Relaxed structures from a DFT study of B on Se's site in GeSe2 (I-42d)

They can include metastable forms and reference structures, such as a clean host or a free molecule. Learned potentials proposed many of the starting structures, and made any amorphous part.

A periodic cell (1 B, 16 Ge and 31 Se atoms, charge -1), relaxed in r2SCAN+rVV10 with forces of up to 0.11 eV/Å left:
48
Lattice="-11.5864 0 0 0 -11.5864 0 -5.7932 -5.7932 9.6418" pbc="T T T"
Ge -5.682 -5.821 0.017
Ge -5.665 -11.557 0.093
Ge -11.566 -5.792 0.058
Ge -11.436 -11.416 0.211
Se -7.137 -7.198 1.236
Se -1.469 -7.229 1.199
Se -10.096 -4.366 1.243
Se -4.219 -4.376 1.206
Se -7.094 -1.544 1.184
Se -1.314 -1.412 1.28
Se -4.417 -10.096 1.439
B -10.519 -10.062 1.512
Se -8.767 -10.217 2.072
Ge -5.66 -2.943 2.418
Ge -11.61 -8.615 2.499
Ge -11.523 -2.924 2.466
Ge -5.957 -8.686 2.803
Se -4.238 -13.083 3.635
Se -4.228 -7.199 3.645
Se -7.121 -4.377 3.617
Se -10.065 -13.124 3.702
Se -13.048 -10.059 3.735
Se -12.959 -4.369 3.69
Se -10.24 -7.171 3.788
Ge -8.481 -8.716 4.314
Ge -14.411 -14.509 4.88
Ge -14.48 -8.633 4.938
Ge -8.537 -2.936 4.851
Se -9.849 -10.095 5.82
Se -7.154 -7.298 5.903
Se -7.096 -12.997 5.962
Se -12.993 -13.022 6.056
Se -4.32 -10.109 6.146
Se -9.949 -4.364 6.101
Se -4.266 -4.333 6.113
Se -13.002 -7.244 6.163
Ge -8.572 -11.557 7.146
Ge -8.528 -5.905 7.233
Ge -14.424 -11.585 7.288
Ge -14.397 -5.751 7.34
Se -10.031 -12.996 8.369
Se -12.888 -10.155 8.412
Se -7.163 -10.147 8.438
Se -7.218 -15.986 8.531
Se -12.871 -15.917 8.453
Se -15.88 -13.016 8.509
Se -10.035 -7.234 8.496
Se -15.842 -7.111 8.616

A periodic cell (1 B, 32 Ge and 63 Se atoms, charge -1), relaxed in r2SCAN+rVV10:
96
Lattice="0 -11.5864 -9.6418 -11.5864 0 -9.6418 11.5864 0 -9.6418" pbc="T T T"
Se -1.587 -10.064 -25.332
Se 1.636 -10.133 -23.149
Se -1.532 -7.218 -22.879
Se -4.403 -10.11 -22.821
Ge 2.946 -11.563 -21.829
Ge -8.672 -11.559 -21.66
Ge -2.935 -11.562 -21.657
Ge -2.946 -5.796 -21.626
Se 4.365 -10.124 -20.587
Se 1.423 -7.27 -20.595
Se -1.439 -10.121 -20.506
Se -1.454 -4.362 -20.462
Se -7.23 -10.138 -20.44
Se -4.358 -7.242 -20.384
Ge 0.035 -11.564 -19.335
Ge 5.781 -11.543 -19.327
Ge 0.042 -5.814 -19.329
Ge -11.484 -11.386 -19.166
Ge -5.829 -5.819 -19.183
Se 1.474 -10.131 -18.115
Se 7.214 -10.112 -18.093
Se 4.333 -7.271 -18.137
Se -1.397 -7.236 -18.092
Se 1.456 -4.352 -18.109
Se -4.382 -4.294 -18.085
Se -1.353 -1.358 -18.061
Se -7.302 -7.175 -17.972
Se -4.638 -10.141 -17.777
B -10.588 -10.043 -17.843
Se -8.891 -10.324 -17.161
Ge 0.029 -8.699 -16.894
Ge 5.763 -8.685 -16.883
Ge 11.473 -8.595 -16.877
Ge 5.83 -2.99 -16.886
Ge -0.01 -2.93 -16.895
Ge -6.121 -8.681 -16.454
Se -4.289 -7.242 -15.767
Se -1.418 -10.116 -15.675
Se 4.327 -10.138 -15.683
Se 1.472 -7.257 -15.681
Se 4.376 -4.418 -15.665
Se -7.256 -4.283 -15.688
Se -1.517 -4.33 -15.715
Se -4.352 -1.405 -15.697
Se 7.148 -7.234 -15.626
Se 1.4 -1.578 -15.568
Se -10.342 -7.197 -15.547
Ge -8.609 -8.753 -15.021
Ge 2.891 -8.705 -14.456
Ge -2.889 -8.648 -14.514
Ge -2.918 -2.857 -14.486
Ge 8.601 -8.672 -14.419
Ge 2.941 -2.981 -14.445
Ge 8.7 -2.913 -14.438
Se -7.297 -7.28 -13.498
Se -4.298 -10.123 -13.294
Se -1.456 -7.205 -13.296
Se -4.364 -4.285 -13.27
Se 4.394 -1.484 -13.315
Se -1.5 -1.397 -13.267
Se 1.456 -10.145 -13.247
Se 4.326 -7.301 -13.196
Se 1.489 -4.403 -13.217
Se -10.12 -4.302 -13.234
Se 7.238 -4.325 -13.209
Se -7.249 -1.422 -13.241
Ge -8.678 -5.888 -12.194
Ge -2.856 -11.555 -12.05
Ge -2.921 -5.77 -12.111
Ge 2.882 -5.871 -11.98
Se -4.371 -7.245 -10.955
Se -7.278 -4.435 -10.925
Se -1.471 -4.335 -10.898
Se 1.479 -1.385 -10.942
Se 7.264 -1.394 -10.85
Se -1.459 -10.098 -10.81
Se 1.365 -7.27 -10.794
Se 4.334 -4.407 -10.823
Se -10.138 -1.328 -10.761
Se -4.35 -1.389 -10.747
Ge -5.808 -5.835 -9.708
Ge -0.069 -5.772 -9.635
Ge -5.856 -0.009 -9.52
Se -1.565 -7.159 -8.451
Se -4.341 -4.449 -8.461
Se 1.412 -4.33 -8.468
Se -7.246 -1.671 -8.514
Se -1.408 -1.414 -8.469
Se 4.339 -1.41 -8.488
Ge 0.002 -2.875 -7.243
Ge 5.772 -2.838 -7.248
Se -4.319 -1.513 -6.066
Se -1.442 -4.325 -6.036
Se 1.442 -1.435 -6.028
Ge 2.894 -2.864 -4.811
Se -1.441 -1.447 -3.611

A periodic cell (1 B, 16 Ge and 31 Se atoms, charge -2, atomic moments summing to 0.7 μB), relaxed in r2SCAN+rVV10 with forces of up to 0.10 eV/Å left:
48
Lattice="-11.5864 0 0 0 -11.5864 0 -5.7932 -5.7932 9.6418" pbc="T T T"
Ge -11.587 -5.799 0.035
Ge -5.593 -11.547 0.06
Ge -5.7 -5.857 0.071
Ge -11.464 -11.418 0.213
Se -1.471 -7.191 1.228
Se -10.121 -4.362 1.225
Se -4.22 -4.358 1.198
Se -7.055 -1.482 1.199
Se -1.355 -1.432 1.249
Se -4.27 -10.093 1.292
Se -7.082 -7.263 1.308
B -10.538 -10.055 1.475
Se -8.756 -10.161 1.919
Ge -11.543 -2.915 2.446
Ge -5.654 -2.927 2.411
Ge -11.602 -8.618 2.489
Ge -5.863 -8.863 2.823
Se -10.075 -13.095 3.648
Se -4.239 -13.068 3.646
Se -4.188 -7.226 3.621
Se -7.132 -4.35 3.603
Se -13.048 -10.072 3.72
Se -12.952 -4.361 3.704
Se -10.266 -7.206 3.821
Ge -8.533 -8.801 4.416
Ge -8.551 -2.898 4.823
Ge -14.41 -14.5 4.884
Ge -14.455 -8.628 4.928
Se -10.017 -10.125 5.933
Se -7.177 -7.263 5.949
Se -7.149 -12.944 5.955
Se -13.002 -13.013 6.071
Se -9.943 -4.336 6.073
Se -4.253 -4.342 6.11
Se -4.299 -10.099 6.16
Se -12.986 -7.257 6.185
Ge -8.663 -11.555 7.172
Ge -8.497 -5.85 7.235
Ge -14.431 -11.581 7.315
Ge -14.388 -5.762 7.352
Se -12.843 -15.923 8.428
Se -10.031 -13.03 8.441
Se -7.179 -10.153 8.409
Se -10.014 -7.228 8.44
Se -7.187 -15.928 8.531
Se -15.89 -13.033 8.506
Se -12.905 -10.174 8.472
Se -15.841 -7.11 8.629

A periodic cell (1 B, 32 Ge and 63 Se atoms, charge -2, atomic moments summing to 0.7 μB), relaxed in r2SCAN+rVV10:
96
Lattice="0 -11.5864 -9.6418 -11.5864 0 -9.6418 11.5864 0 -9.6418" pbc="T T T"
Se -1.617 -10.065 -25.349
Se 1.439 -10.138 -23.007
Se -1.529 -7.205 -22.877
Se -4.38 -10.105 -22.802
Ge 2.831 -11.554 -21.794
Ge -8.657 -11.555 -21.635
Ge -2.955 -5.795 -21.62
Se 4.321 -10.127 -20.598
Se 1.447 -7.241 -20.577
Se -7.161 -10.156 -20.469
Se -1.439 -10.159 -20.502
Se -1.453 -4.362 -20.463
Se -4.359 -7.234 -20.385
Ge 0.018 -11.584 -19.297
Ge 5.737 -11.532 -19.328
Ge 0.05 -5.809 -19.324
Ge -11.516 -11.39 -19.15
Ge -5.84 -5.835 -19.148
Se 1.458 -10.12 -18.109
Se 7.179 -10.11 -18.089
Se -1.391 -7.226 -18.082
Se 4.343 -7.232 -18.106
Se -4.391 -4.266 -18.091
Se 1.456 -4.337 -18.106
Se -1.384 -1.387 -18.068
Se -4.398 -10.106 -18.009
B -10.61 -10.026 -17.864
Se -7.211 -7.243 -17.916
Se -8.87 -10.236 -17.289
Ge 0.03 -8.688 -16.873
Ge 5.755 -8.67 -16.861
Ge 11.465 -8.594 -16.873
Ge 5.845 -2.952 -16.856
Ge -0.016 -2.922 -16.893
Ge -5.954 -8.863 -16.461
Se -4.187 -7.251 -15.827
Se 1.472 -7.24 -15.661
Se -7.26 -4.29 -15.669
Se -1.496 -4.337 -15.701
Se -4.37 -1.414 -15.655
Se -1.367 -10.108 -15.612
Se 4.322 -10.116 -15.647
Se 7.144 -7.221 -15.606
Se 4.372 -4.378 -15.65
Se 1.403 -1.537 -15.607
Se -10.411 -7.224 -15.481
Ge -8.693 -8.824 -14.902
Ge -2.858 -8.616 -14.5
Ge -2.909 -2.872 -14.482
Ge 2.888 -8.679 -14.424
Ge 8.611 -8.668 -14.414
Ge 2.921 -2.938 -14.449
Ge 8.697 -2.889 -14.403
Se -7.299 -7.259 -13.437
Se -4.306 -10.09 -13.305
Se -4.342 -4.324 -13.283
Se -1.469 -1.411 -13.294
Se 4.331 -1.407 -13.321
Se 1.467 -10.13 -13.213
Se 4.325 -7.257 -13.187
Se -1.426 -7.221 -13.218
Se 1.478 -4.375 -13.223
Se -10.1 -4.286 -13.198
Se 7.229 -4.305 -13.189
Se -7.245 -1.41 -13.241
Ge -8.629 -5.852 -12.152
Ge -2.898 -5.767 -12.078
Ge -2.892 -11.525 -12.041
Ge 2.881 -5.827 -11.968
Ge -2.915 -0.008 -12.037
Se -4.373 -7.215 -10.915
Se -1.455 -4.309 -10.883
Se 7.226 -1.376 -10.853
Se -1.479 -10.09 -10.805
Se 1.391 -7.238 -10.765
Se -7.282 -4.372 -10.836
Se 4.355 -4.395 -10.814
Se -4.349 -1.459 -10.85
Se 1.471 -1.433 -10.849
Se -10.154 -1.316 -10.762
Ge -5.797 -5.789 -9.672
Ge -0.069 -5.758 -9.613
Ge -5.724 0 -9.562
Se -1.572 -7.149 -8.462
Se 4.323 -1.398 -8.452
Se -4.324 -4.422 -8.413
Se 1.405 -4.326 -8.424
Se -7.171 -1.549 -8.444
Se -1.433 -1.406 -8.412
Ge -0.006 -2.868 -7.209
Ge 5.764 -2.839 -7.229
Se -1.445 -4.309 -5.987
Se -4.319 -1.478 -6.018
Se 1.439 -1.424 -6.006
Ge 2.895 -2.858 -4.796
Se -1.455 -1.423 -3.569

A periodic cell (32 Ge and 64 Se atoms), relaxed in r2SCAN+rVV10:
96
Lattice="0 -11.5864 -9.6418 -11.5864 0 -9.6418 11.5864 0 -9.6418" pbc="T T T"
Se -1.47 -10.12 -25.32
Se -4.346 -10.142 -22.885
Se 1.455 -10.149 -22.926
Se -1.465 -7.244 -22.908
Ge -2.893 -5.8 -21.685
Se -7.242 -10.165 -20.462
Se -1.447 -10.161 -20.496
Se 4.34 -10.151 -20.52
Se -4.34 -7.23 -20.47
Se 1.458 -7.22 -20.519
Se -1.441 -4.358 -20.492
Ge 5.794 -11.571 -19.301
Ge 0.011 -5.799 -19.295
Se -4.351 -10.151 -18.077
Se -10.157 -10.138 -18.068
Se 1.448 -10.148 -18.096
Se 7.233 -10.125 -18.096
Se -7.233 -7.237 -18.07
Se -1.42 -7.249 -18.086
Se 4.361 -7.243 -18.095
Se -4.358 -4.329 -18.092
Se 1.449 -4.348 -18.099
Se -1.438 -1.454 -18.087
Ge -5.787 -8.692 -16.88
Ge 0.02 -8.697 -16.882
Ge 5.789 -8.693 -16.877
Ge 11.57 -8.685 -16.876
Ge 0.007 -2.906 -16.893
Ge 5.802 -2.919 -16.872
Se -7.242 -10.129 -15.686
Se -1.429 -10.137 -15.68
Se 4.349 -10.133 -15.666
Se -10.149 -7.25 -15.675
Se -4.331 -7.258 -15.682
Se 1.464 -7.259 -15.674
Se 7.228 -7.255 -15.66
Se 4.347 -4.352 -15.67
Se -7.242 -4.321 -15.679
Se -1.455 -4.332 -15.694
Se -4.343 -1.451 -15.685
Se 1.454 -1.472 -15.683
Ge -8.694 -8.693 -14.482
Ge -2.869 -8.686 -14.479
Ge 2.903 -8.697 -14.457
Ge 8.674 -8.695 -14.457
Ge -2.896 -2.892 -14.481
Ge 2.897 -2.911 -14.471
Se -4.314 -10.138 -13.29
Se -7.245 -7.236 -13.294
Se -1.436 -7.233 -13.274
Se 1.46 -4.358 -13.263
Se -10.121 -4.339 -13.266
Se -4.331 -4.341 -13.275
Se -1.455 -1.452 -13.271
Se 4.341 -1.46 -13.277
Se -7.249 -1.441 -13.257
Se 1.461 -10.138 -13.247
Se 4.337 -7.253 -13.243
Se 7.264 -4.342 -13.242
Ge -2.894 -11.584 -12.063
Ge -8.673 -5.788 -12.074
Ge -2.893 -5.795 -12.075
Ge -2.896 -0.01 -12.059
Ge 2.897 -0.012 -12.078
Ge 2.894 -5.802 -12.046
Ge -8.688 -0.001 -12.043
Se -4.336 -7.238 -10.871
Se -7.23 -4.355 -10.861
Se -1.451 -4.36 -10.861
Se -4.339 -1.452 -10.854
Se 1.447 -1.443 -10.87
Se 7.24 -1.43 -10.858
Se -1.448 -10.151 -10.849
Se 1.443 -7.233 -10.834
Se 4.334 -4.356 -10.839
Se -10.138 -1.44 -10.843
Ge -5.784 -5.802 -9.662
Ge 0.006 -0.011 -9.651
Ge -0.011 -5.793 -9.64
Ge 5.79 -5.789 -9.639
Ge -5.782 -0.021 -9.635
Se 4.358 -1.433 -8.457
Se -1.456 -7.233 -8.434
Se -4.349 -4.358 -8.45
Se 1.428 -4.346 -8.435
Se -7.219 -1.471 -8.434
Se -1.436 -1.449 -8.438
Ge 0.002 -2.891 -7.224
Ge 5.789 -2.882 -7.245
Se -1.44 -4.336 -6.02
Se -4.346 -1.472 -6.027
Se 1.442 -1.446 -6.017
Ge -2.891 -2.899 -4.819
Ge 2.9 -2.885 -4.825
Se -1.454 -1.446 -3.621
Ge 0.001 0.001 0.001

A periodic cell (1 B, 16 Ge and 31 Se atoms, charge -1), relaxed in r2SCAN+rVV10:
48
Lattice="-11.5864 0 0 0 -11.5864 0 -5.7932 -5.7932 9.6418" pbc="T T T"
Ge -11.696 -6.095 0.302
B -11.076 -9.434 0.697
Se -4.303 -10.123 1.146
Se -7.165 -7.182 1.125
Se -10.141 -4.464 1.128
Se -1.272 -1.316 1.134
Se -4.217 -4.364 1.248
Se -7.135 -1.455 1.192
Se -1.722 -7.002 1.743
Ge -5.797 -8.705 2.334
Ge -11.506 -2.877 2.311
Ge -5.647 -2.862 2.393
Ge -11.822 -8.708 2.472
Se -7.336 -10.176 3.387
Se -10.048 -13.047 3.522
Se -7.144 -4.334 3.517
Se -4.303 -12.952 3.635
Se -10.202 -7.361 3.633
Se -13 -4.177 3.589
Se -4.398 -7.317 3.652
Se -13.064 -10.218 3.772
Ge -8.669 -8.768 4.746
Ge -8.611 -2.929 4.728
Ge -14.363 -14.292 4.878
Ge -2.962 -8.753 4.921
Se -7.199 -13.052 5.935
Se -10.09 -4.398 5.869
Se -4.233 -4.292 5.919
Se -10.043 -10.199 6.037
Se -7.224 -7.351 5.993
Se -13.045 -7.217 5.962
Se -13.063 -12.871 6.149
Se -4.34 -10.071 6.222
Ge -8.722 -5.897 7.121
Ge -8.624 -11.675 7.23
Ge -14.411 -5.721 7.175
Ge -14.609 -11.616 7.684
Se -7.335 -15.989 8.296
Se -12.792 -10.048 8.291
Se -10.215 -7.275 8.324
Se -12.979 -15.884 8.419
Se -6.975 -10.425 8.413
Se -10.057 -13.051 8.488
Se -15.855 -7.078 8.466
Se -16.355 -13.915 9.055
Ge -17.252 -17.141 9.606
Ge -11.498 -11.489 9.589
Ge -11.545 -5.781 9.591

A periodic cell (1 B, 16 Ge and 31 Se atoms, charge -2, net moment 1 μB), relaxed in HSE06:
48
Lattice="-11.5864 0 0 0 -11.5864 0 -5.7932 -5.7932 9.6418" pbc="T T T"
Ge -11.597 -5.797 0.032
Ge -5.583 -11.55 0.057
Ge -5.703 -5.866 0.076
Ge -11.448 -11.398 0.216
Se -1.474 -7.195 1.215
Se -10.137 -4.368 1.224
Se -4.236 -4.369 1.194
Se -7.035 -1.48 1.193
Se -4.294 -10.076 1.289
Se -7.079 -7.268 1.314
Se -1.32 -1.404 1.263
B -10.536 -10.04 1.487
Se -8.774 -10.179 1.983
Ge -11.535 -2.911 2.443
Ge -5.647 -2.929 2.406
Ge -11.611 -8.607 2.482
Ge -5.88 -8.87 2.817
Se -4.236 -13.083 3.649
Se -4.184 -7.249 3.589
Se -7.125 -4.334 3.604
Se -10.073 -13.125 3.677
Se -13.044 -10.054 3.713
Se -12.955 -4.334 3.693
Se -10.284 -7.227 3.828
Ge -8.559 -8.811 4.401
Ge -8.543 -2.909 4.84
Ge -14.405 -14.498 4.893
Ge -14.461 -8.628 4.918
Se -10.014 -10.125 5.926
Se -7.201 -7.267 5.9
Se -7.16 -12.945 5.959
Se -13.012 -13.009 6.079
Se -9.924 -4.339 6.093
Se -4.232 -4.349 6.11
Se -4.289 -10.093 6.158
Se -12.998 -7.266 6.181
Ge -8.662 -11.552 7.167
Ge -8.489 -5.863 7.228
Ge -14.429 -11.567 7.312
Ge -14.373 -5.761 7.348
Se -12.843 -15.939 8.447
Se -10.017 -13.011 8.45
Se -7.18 -10.161 8.397
Se -10.023 -7.219 8.42
Se -7.196 -15.952 8.542
Se -15.89 -13.001 8.501
Se -12.892 -10.192 8.471
Se -15.833 -7.077 8.635

A periodic cell (1 B, 16 Ge and 31 Se atoms, charge -2, net moment 1 μB), relaxed in DD-RSH-CAM with forces of up to 0.12 eV/Å left:
48
Lattice="-11.5864 0 0 0 -11.5864 0 -5.7932 -5.7932 9.6418" pbc="T T T"
Ge -11.6 -5.799 0.033
Ge -5.586 -11.546 0.05
Ge -5.699 -5.867 0.072
Ge -11.448 -11.406 0.21
Se -1.47 -7.192 1.229
Se -10.142 -4.374 1.231
Se -4.242 -4.37 1.198
Se -7.032 -1.469 1.196
Se -4.308 -10.076 1.299
Se -7.079 -7.266 1.309
Se -1.315 -1.402 1.268
B -10.54 -10.047 1.491
Se -8.772 -10.175 1.979
Ge -11.535 -2.909 2.447
Ge -5.652 -2.928 2.407
Ge -11.608 -8.607 2.493
Ge -5.892 -8.865 2.812
Se -4.236 -13.083 3.645
Se -4.193 -7.256 3.581
Se -7.127 -4.34 3.6
Se -10.07 -13.116 3.669
Se -13.045 -10.057 3.715
Se -12.956 -4.338 3.687
Se -10.279 -7.221 3.823
Ge -8.559 -8.806 4.391
Ge -8.546 -2.909 4.832
Ge -14.402 -14.497 4.888
Ge -14.46 -8.625 4.913
Se -10.003 -10.117 5.922
Se -7.204 -7.277 5.902
Se -7.168 -12.955 5.967
Se -13.014 -13.014 6.09
Se -9.92 -4.327 6.103
Se -4.219 -4.343 6.119
Se -4.279 -10.087 6.163
Se -12.999 -7.277 6.194
Ge -8.663 -11.553 7.168
Ge -8.491 -5.864 7.226
Ge -14.428 -11.568 7.317
Ge -14.369 -5.761 7.355
Se -12.839 -15.932 8.441
Se -10.014 -13.015 8.448
Se -7.176 -10.164 8.389
Se -10.03 -7.218 8.412
Se -7.197 -15.958 8.542
Se -15.894 -13 8.499
Se -12.887 -10.192 8.466
Se -15.831 -7.082 8.629

A periodic cell (1 B, 16 Ge and 31 Se atoms, charge -1), relaxed in HSE06:
48
Lattice="-11.5864 0 0 0 -11.5864 0 -5.7932 -5.7932 9.6418" pbc="T T T"
Ge -11.708 -6.106 0.313
B -11.114 -9.426 0.697
Se -7.152 -7.183 1.133
Se -10.165 -4.479 1.132
Se -1.256 -1.304 1.143
Se -4.328 -10.125 1.153
Se -4.228 -4.364 1.237
Se -7.111 -1.462 1.18
Se -1.721 -6.987 1.765
Ge -5.799 -8.703 2.343
Ge -11.506 -2.879 2.302
Ge -5.646 -2.871 2.388
Ge -11.841 -8.701 2.477
Se -7.327 -10.168 3.394
Se -10.026 -13.077 3.497
Se -7.13 -4.328 3.523
Se -4.3 -12.972 3.619
Se -10.206 -7.382 3.624
Se -12.991 -4.166 3.582
Se -4.403 -7.327 3.66
Se -13.079 -10.196 3.777
Ge -8.677 -8.779 4.74
Ge -8.607 -2.94 4.723
Ge -14.359 -14.294 4.864
Ge -2.969 -8.747 4.929
Se -7.216 -13.064 5.935
Se -10.075 -4.396 5.872
Se -4.214 -4.266 5.941
Se -10.03 -10.202 6.046
Se -7.253 -7.343 5.972
Se -13.07 -7.199 5.955
Se -13.082 -12.863 6.133
Se -4.323 -10.052 6.252
Ge -8.72 -5.889 7.12
Ge -8.622 -11.682 7.229
Ge -14.409 -5.707 7.181
Ge -14.611 -11.624 7.679
Se -7.314 -15.992 8.27
Se -12.782 -10.081 8.289
Se -10.194 -7.258 8.338
Se -12.957 -15.889 8.403
Se -6.971 -10.455 8.41
Se -10.05 -13.048 8.486
Se -15.847 -7.048 8.48
Se -16.378 -13.905 9.073
Ge -17.26 -17.132 9.602
Ge -11.491 -11.504 9.59
Ge -11.543 -5.781 9.585

A periodic cell (1 B, 16 Ge and 31 Se atoms, charge -2, atomic moments summing to 0.7 μB), relaxed in r2SCAN+rVV10 with forces of up to 0.14 eV/Å left:
48
Lattice="-11.5864 0 0 0 -11.5864 0 -5.7932 -5.7932 9.6418" pbc="T T T"
Ge -11.593 -5.79 0.022
Ge -5.588 -11.551 0.057
Ge -5.7 -5.86 0.076
Ge -11.46 -11.398 0.207
Se -1.477 -7.179 1.218
Se -10.125 -4.364 1.22
Se -4.212 -4.365 1.194
Se -7.04 -1.496 1.2
Se -4.277 -10.081 1.284
Se -7.088 -7.26 1.313
Se -1.341 -1.416 1.258
B -10.525 -10.037 1.472
Se -8.769 -10.202 1.977
Ge -11.542 -2.917 2.449
Ge -5.64 -2.939 2.417
Ge -11.608 -8.603 2.474
Ge -5.869 -8.864 2.823
Se -4.23 -13.069 3.645
Se -4.182 -7.231 3.604
Se -7.124 -4.356 3.612
Se -10.09 -13.106 3.681
Se -13.047 -10.074 3.7
Se -12.958 -4.365 3.695
Se -10.263 -7.212 3.819
Ge -8.538 -8.808 4.418
Ge -8.547 -2.906 4.831
Ge -14.4 -14.498 4.886
Ge -14.456 -8.634 4.917
Se -7.159 -12.922 5.942
Se -10.024 -10.126 5.936
Se -7.174 -7.251 5.928
Se -12.992 -13.005 6.07
Se -9.945 -4.334 6.083
Se -4.242 -4.347 6.106
Se -4.3 -10.1 6.157
Se -12.987 -7.261 6.178
Ge -8.669 -11.55 7.182
Ge -8.496 -5.854 7.231
Ge -14.434 -11.583 7.314
Ge -14.38 -5.763 7.353
Se -12.839 -15.922 8.434
Se -7.187 -10.134 8.406
Se -10.013 -7.232 8.437
Se -7.206 -15.925 8.537
Se -15.897 -13.037 8.505
Se -10.03 -13.037 8.45
Se -12.908 -10.182 8.478
Se -15.846 -7.102 8.628

A periodic cell (1 B, 16 Ge and 31 Se atoms, charge -1), relaxed in DD-RSH-CAM:
48
Lattice="-11.5864 0 0 0 -11.5864 0 -5.7932 -5.7932 9.6418" pbc="T T T"
Ge -11.703 -6.106 0.309
B -11.114 -9.426 0.701
Se -7.149 -7.187 1.132
Se -10.165 -4.478 1.129
Se -1.255 -1.31 1.137
Se -4.331 -10.126 1.155
Se -4.232 -4.364 1.238
Se -7.108 -1.463 1.177
Se -1.716 -6.983 1.764
Ge -5.798 -8.703 2.345
Ge -11.505 -2.881 2.3
Ge -5.647 -2.871 2.388
Ge -11.84 -8.696 2.483
Se -7.325 -10.166 3.396
Se -10.03 -13.08 3.498
Se -7.13 -4.327 3.523
Se -4.301 -12.974 3.619
Se -10.203 -7.384 3.63
Se -12.988 -4.162 3.585
Se -4.402 -7.326 3.659
Se -13.079 -10.191 3.778
Ge -8.675 -8.781 4.743
Ge -8.608 -2.941 4.72
Ge -14.359 -14.293 4.862
Ge -2.97 -8.744 4.928
Se -7.221 -13.07 5.938
Se -10.073 -4.397 5.869
Se -4.21 -4.267 5.937
Se -10.025 -10.205 6.046
Se -7.257 -7.343 5.974
Se -13.076 -7.199 5.958
Se -13.087 -12.862 6.132
Se -4.325 -10.048 6.248
Ge -8.721 -5.888 7.12
Ge -8.62 -11.684 7.231
Ge -14.41 -5.705 7.182
Ge -14.614 -11.619 7.676
Se -7.316 -15.993 8.269
Se -12.783 -10.083 8.292
Se -10.193 -7.256 8.338
Se -12.958 -15.892 8.406
Se -6.97 -10.458 8.409
Se -10.048 -13.046 8.489
Se -15.845 -7.046 8.481
Se -16.378 -13.9 9.074
Ge -17.264 -17.134 9.598
Ge -11.492 -11.505 9.59
Ge -11.541 -5.781 9.584

A periodic cell (1 B, 16 Ge and 31 Se atoms, charge -2, atomic moments summing to 0.7 μB), relaxed in r2SCAN+rVV10 with forces of up to 0.11 eV/Å left:
48
Lattice="-11.5864 0 0 0 -11.5864 0 -5.7932 -5.7932 9.6418" pbc="T T T"
Ge -5.643 -5.744 0.01
Se -8.759 -10.056 0.426
B -10.518 -10.23 0.942
Se -1.343 -7.319 1.127
Se -7.083 -1.44 1.059
Se -4.274 -10.199 1.162
Se -7.061 -7.205 1.2
Se -10.124 -4.344 1.202
Se -4.208 -4.298 1.206
Se -1.491 -1.508 1.16
Ge -11.449 -8.883 2.216
Ge -5.71 -2.817 2.332
Ge -5.596 -8.715 2.362
Ge -11.593 -2.883 2.373
Se -10.065 -7.38 3.44
Se -10.107 -13.026 3.542
Se -12.963 -10.151 3.546
Se -4.237 -13.038 3.62
Se -7.067 -10.143 3.603
Se -4.235 -7.238 3.633
Se -7.146 -4.303 3.553
Se -12.954 -4.327 3.661
Ge -8.602 -8.73 4.712
Ge -8.654 -2.909 4.734
Ge -14.278 -8.616 4.815
Ge -14.458 -14.521 4.887
Se -7.185 -7.251 5.878
Se -10.095 -4.422 5.882
Se -7.209 -13.068 5.967
Se -10.049 -10.153 5.956
Se -4.134 -10.139 5.964
Se -12.935 -13.153 6.118
Se -12.957 -7.192 6.104
Se -4.244 -4.382 6.102
Ge -8.646 -5.856 7.131
Ge -14.327 -11.573 7.213
Ge -8.612 -11.579 7.171
Ge -14.359 -5.682 7.63
Se -16.075 -7.28 8.232
Se -7.231 -15.988 8.32
Se -10.025 -13.006 8.422
Se -15.883 -12.948 8.355
Se -12.908 -10.121 8.434
Se -7.178 -10.131 8.382
Se -9.95 -7.229 8.485
Ge -11.648 -5.595 9.243
Ge -17.339 -11.577 9.616
Ge -5.81 -5.867 9.575
